{"formula": "C₈H₅BrN₄", "sg": "No. 2", "case": "at 3 GPa", "xc": "vdW-DF3-opt2", "volume [Å³ per atom]": 9.6}
{"formula": "TaNbO5", "sg": "P4/nmm", "xc": "r2SCAN", "elastic constant C33 [GPa]": 158.6, "elastic constant C44 [GPa]": 43.71, "Poisson's ratio (Hill average)": 0.321, "longitudinal speed of sound in a polycrystal [km/s]": 5.561, "transverse speed of sound in a polycrystal [km/s]": 2.856, "elastic Debye temperature [K]": 393.9}
{"formula": "SnAgScS₄", "sg": "No. 74", "xc": "PBEsol", "volume [Å³ per atom]": 21.6}
{"formula": "Zn₃CdS₃Se", "sg": "No. 8", "xc": "PBEsol", "hole mass (harmonic mean over directions) [m_e]": 0.370, "shear modulus (Hill average) [GPa]": 26.42, "Young's modulus (Hill average) [GPa]": 70.30, "Poisson's ratio (Hill average)": 0.331, "longitudinal speed of sound in a polycrystal [km/s]": 4.712}
{"formula": "CoV₇", "sg": "No. 200", "xc": "N12-SX", "density of states within about 0.2 eV of the Fermi level [states/eV per atom]": 0.637}
{"formula": "ZrMoV₂N₄", "sg": "No. 187", "xc": "HSE06", "calculated band gap [eV]": 0.00}
{"formula": "Sn₂Cu₂AgAu₂", "sg": "No. 12", "xc": "PET-OMAD-S (machine-learned potential)", "lowest optical phonon at the zone centre (negative if imaginary) [cm⁻¹]": 22.56}
{"formula": "Pb₂ZnMg₃S₄Se₂", "sg": "No. 1", "xc": "HSE06", "remark": "doubtful: it includes the strain energy of another functional's geometry", "formation energy [eV per atom]": -1.04}
{"formula": "SnHfFeLiO₆", "sg": "No. 146", "xc": "PET-OMat-S (machine-learned potential)", "remark": "not the ground state", "bulk modulus [GPa]": 132}
{"formula": "Ti2TaC", "sg": "P63/mmc", "xc": "PBEsol", "formation energy [eV per atom]": -0.45}
{"formula": "CoW₂Ta₃", "sg": "No. 65", "xc": "PET-OMat-S (machine-learned potential)", "shear modulus (Hill average) [GPa]": 80.96, "Young's modulus (Hill average) [GPa]": 216.5, "Poisson's ratio (Hill average)": 0.337, "longitudinal speed of sound in a polycrystal [km/s]": 4.475, "transverse speed of sound in a polycrystal [km/s]": 2.217, "elastic Debye temperature [K]": 292.3}
{"formula": "PbB₂Te₄", "sg": "No. 97", "xc": "r2SCAN", "elastic constant C13 [GPa]": 16.23, "elastic constant C33 [GPa]": 113.9, "elastic constant C44 [GPa]": 17.28, "Poisson's ratio (Hill average)": 0.272, "longitudinal speed of sound in a polycrystal [km/s]": 3.111, "transverse speed of sound in a polycrystal [km/s]": 1.742}
{"formula": "Fe₂LaGe", "sg": "No. 194", "xc": "r2SCAN", "remark": "doubtful", "orbital moment of the most magnetic element [μB]": 0.056}
{"formula": "LuAuSi", "sg": "P-6m2", "case": "+1.5% uniaxial strain along [0001]", "measured": "unstrained LuAuSi (P-6m2): volume = 18.79 Å³/atom (diffraction)", "xc": "PBEsol", "volume [Å³ per atom]": 18.8}
{"formula": "Cs2K2Mg4Sb3As", "sg": "I4mm", "xc": "LDA", "volume [Å³ per atom]": 31.2}
{"formula": "GaAl₅Sb₅As", "sg": "No. 1", "xc": "PBEsol", "bulk modulus [GPa]": 56}
{"formula": "GaMn₂Nb", "sg": "No. 225", "case": "alternating spin-up and spin-down (110) planes", "xc": "HSE06", "calculated band gap [eV]": 0.00}
{"formula": "Fe2V2O7", "sg": "C2/c", "xc": "PET-OMat-S (machine-learned potential)", "lowest optical phonon at the zone centre (negative if imaginary) [cm⁻¹]": 77.14}
{"formula": "MgScNO", "sg": "Pbcm", "case": "at 4.5 GPa", "xc": "PET-MAD-S 1.6 (machine-learned potential)", "volume [Å³ per atom]": 11.9}
{"formula": "AlCd₃Pt₄", "sg": "No. 139", "xc": "MACE-MPA-0 (machine-learned potential)", "volume [Å³ per atom]": 16.8}
{"formula": "helium", "sg": "No. 194", "case": "at 1.5 GPa", "xc": "rVV10", "bulk modulus [GPa]": 9}
{"formula": "TiHfLaKO₆", "sg": "No. 216", "xc": "DD-r²SCANH", "calculated smallest direct gap [eV]": 4.520}
{"formula": "uranium diantimonide", "sg": "No. 129", "measured": "volume = 26.59 Å³/atom (diffraction)", "xc": "PBEsol", "volume [Å³ per atom]": 25.7}
{"formula": "NbIr₂VO₈", "sg": "No. 35", "xc": "PET-OMat-S (machine-learned potential)", "bulk modulus [GPa]": 222}
{"formula": "FeGaCu₂O₄", "sg": "No. 187", "xc": "PBEsol", "net magnetic moment [μB per atom]": 0.12}
{"formula": "TaHfS₂Se₂", "sg": "No. 12", "xc": "r²SCAN+D3(BJ)", "shortest distance from S to its first shell of neighbours [Å]": 2.486, "longest distance from S to its first shell of neighbours [Å]": 2.528}
{"formula": "Al₄CuAg₂Ir", "sg": "No. 156", "case": "(0001) in-plane biaxial strain of +1%", "xc": "BEEF-vdW", "density of states within about 0.2 eV of the Fermi level [states/eV per atom]": 0.247, "energy relative to the unstrained cell [meV/atom]": 2.259, "mean in-plane stress, positive in tension [GPa]": 2.178}
{"formula": "neon", "sg": "No. 225", "measured": "Ne (Fm-3m): band gap = 21.58 eV (at an unstated temperature, by optical transmission, on a film)", "xc": "HSE06+D3", "calculated band gap [eV]": 14.71}
{"formula": "Sn₇S₆Se", "sg": "No. 148", "case": "(112̄0) in-plane biaxial strain of +2.25%", "xc": "HSE03", "calculated band gap [eV]": 0.00}
{"formula": "RhSbTe", "sg": "No. 31", "xc": "r2SCAN", "volume [Å³ per atom]": 23.1}
{"formula": "C₁₈H₁₉I₂FeN₆O₃S₂", "sg": "No. 9", "xc": "rVV10", "mean distance from the I site to its first shell of neighbours [Å]": 2.119}
{"formula": "Ir3Ge7-type molybdenum antimonide", "measured": "a = 9.569 Å (Guinier X-ray powder diffraction)", "xc": "r2SCAN", "lattice constant a [Å]": 9.620, "density [g/cm³]": 8.507, "mean distance to the nearest neighbour [Å]": 2.811, "shortest distance from Mo to its first shell of neighbours [Å]": 2.796, "longest distance from Mo to its first shell of neighbours [Å]": 3.043}